DFT results

When Mo4RhB4 [C2/m] is calculated with DFT (r2SCAN), the volume per atom is 10.8 Å3/atom.
When iron tetrafluoride [P2_1/c] is calculated with r2SCAN+U, the volume per atom is 12.5 Å3/atom.
We ran r2SCAN+rVV10 on BiMo2O7 [P-1] and found that its volume per atom is 13.0 Å3/atom.
We ran r2SCAN+U on CaNiIn2O5 [Pmc2_1] and found that its volume per atom is 12.0 Å3/atom.
When YF3 [Cmcm] is calculated with r2SCAN+rVV10, the volume per atom is 11.8 Å3/atom. Experiment gives YF3 (Pnma) a volume of 11.95 Å³/atom (diffraction).
When GeSi2N4 [R-3m] is calculated with DFT (r2SCAN), the volume per atom is 10.2 Å3/atom.
We ran r2SCAN+rVV10 on Bi2CuAlS5 [Cmc2_1] (no spin) and found that its volume per atom is 22.1 Å3/atom.
When Ti2NbO5 [Pmn2_1] (no spin) is calculated with r2SCAN+U, the volume per atom is 10.9 Å3/atom.